According to PET-MAD-S 1.6 (machine-learned potential), AlLiSe2 [I-42d, no. 122] has an atomic volume of 23 Å^3/atom.

According to DFT (r2SCAN), AlLiSe4Zn2 [I-4, no. 82] (at the lattice parameters of LiCd2AlSe4) has a conduction-band effective mass of 0.18 m_0.

When unstrained BP (zincblende, F-43m) is measured, the electron mass is 0.67 m_e (300 K). According to DFT (LDA), BP [P6_3/mmc, no. 194] (+1.5% biaxial strain parallel to (0001), zero out-of-plane strain) has a conduction-band effective mass of 0.47 m_0.

At the hybrid DFT (HSE06) level, AsB4N2P [Cm, no. 8] shows a calculated direct band gap of 1.117 eV.

At the DFT (r2SCAN) level, CsK2TlCl4 [P2/m] (+1.5% biaxial strain in the (010) plane) shows a cell parameter a of 8.036 Å, a unit-cell parameter b of 4.508 Å, a lattice constant c of 8.163 Å, a D_calc of 3.312 g/cm3, a mean NN distance of 3.203 Å and a min. K–1NN distance of 3.120 Å.

At the GW (G0W0 from r2SCAN) level, pyrite-type GeN2 [Pa-3] (-3% uniaxial strain along [111]) shows a lowest photon energy hν with α ≥ 10 μm⁻¹ of 5.298 eV, a reflectivity at 589 nm of 17.35 %, a real part of the complex refractive index at 589 nm of 2.428, an extinction coefficient at 589 nm of 0.000, a real part of the complex refractive index at 193 nm of 3.035 and an extinction coefficient at 193 nm of 0.396.

According to HSE06+D3, CdI2-type S2Si (strained +2.25% in shear between [0001] and [11-20]) (remark: doubtful) has a m_h* (harmonic average over directions) of 0.468 m_0.

At the rVV10 level, C6H6AlIO2 [P-1, no. 2] (remark: doubtful) shows a conduction-band effective mass of 3.18 m_0.

In the lab, unstrained Y2Zn17 (R-3m) shows a volume of 16.07 Å³/atom (diffraction). At the MACE-MPA-0 (machine-learned potential) level, Y2Zn17 [R-3m] (+1.2% biaxial strain in the (0001) plane) shows an atomic volume of 16 Å^3/atom.

At the HSEsol level, AlSnV6 [R-3, no. 148] shows an average DOS within approximately ±0.4 eV of the Fermi level of 1.080 states/eV per atom.

At the DFT (LDA) level, RuCoPbO6 [P312] (-2.25% uniaxial strain along [0001]) shows an average DOS within approximately ±0.2 eV of the Fermi level of 0.694 states/eV per atom and a maximum local spin moment of 0.001 μB.

According to DFT (r2SCAN), P2Ru2Ta [P-3m1, no. 164] has a ΔH_f of -0.6 eV per atom.